Simulation summary

Crystal	Space group	System	Functional	Result	observed
Mg5Ta4O15	P1, No. 1	-	HSE06	calculated smallest direct gap 5.53 eV	-
In2Se3	R3m, No. 160	-	HSE06	calculated smallest direct gap 1.40 eV; calculated SOC-corrected band gap 1.15 eV	band gap 1.42 eV (alpha, 3R rhombohedral, single crystal, UV-vis absorption), band gap 1.25 eV (alpha (3R), rhombohedral layered, 300 K, scanning tunnelling spectroscopy)
Y3AsSe3	Pm-3m, No. 221	-	HSE06	calculated smallest direct gap 0.85 eV; calculated SOC-corrected band gap 0.71 eV	-
ZnSbO3Cl	R-3, No. 148	-	HSE06	calculated smallest direct gap 1.68 eV; calculated SOC-corrected band gap 1.64 eV	-
NiFeCrSnO6	R3, No. 146	-	r²SCANh	calculated smallest direct gap 2.93 eV; mass density 6.10 g cm⁻³; energy relative to the most stable decomposition products 73 meV/atom	-
TiW2O6	P21/c	no spin	r2SCAN	calculated smallest direct gap 0.43 eV	-
Ca2AcPI4	P2_1/m, No. 11	-	r2SCAN	calculated smallest direct gap 2.16 eV	-
HgZnIn4Se8	F-43m, No. 216	-	HSE06	calculated smallest direct gap 0.96 eV; calculated SOC-corrected band gap 0.68 eV	-